Calculated properties

compound, space group, theory, V/N [Å³/atom], experimental value
WAs2, C2/m, DFT (PBEsol), 16.7, -
KHS, P21/m, DFT (PBEsol), 22.3, -
Cu3PSe4, P-43m, PET-OMat-S (machine-learned potential), 21.1, Cu3PSe4 (Pmn21): volume 20.39 Å³/atom (diffraction)
FeSi2, "P4/mmm, no. 123", MS2, 12.3, volume 12.47 Å³/atom (diffraction)